DFT results

PW91 gives beta′-ZnAg [Pm-3m, No. 221] an average DOS within approximately ±0.2 eV of the Fermi level of 0.244 states/eV per atom. optB88-vdW gives ReFe₃Ge₈ [C222, No. 21] an average DOS within approximately ±0.4 eV of the Fermi level of 0.502 states/eV per atom, a spin polarisation in the vicinity of the Fermi level of -22.21 % and a largest on-site spin moment of 1.549 μ_B. MACE-MPA-0 (machine-learned potential) gives PbZnH₄ [P4/mmm, No. 123] (remark: doubtful: it relaxed to a cell whose proportions differ from the given one's by over 8%; without LO-TO splitting) a highest phonon wavenumber at q = 0 (without LO–TO splitting) of 816 1/cm. CHGNet 0.3.0 (machine-learned potential) predicts that Co [Im-3m, No. 229] has a volume of 11.0 Å³ per atom. Measurements on Co (Fm-3m) find a volume of 11.17 Å³/atom (diffraction).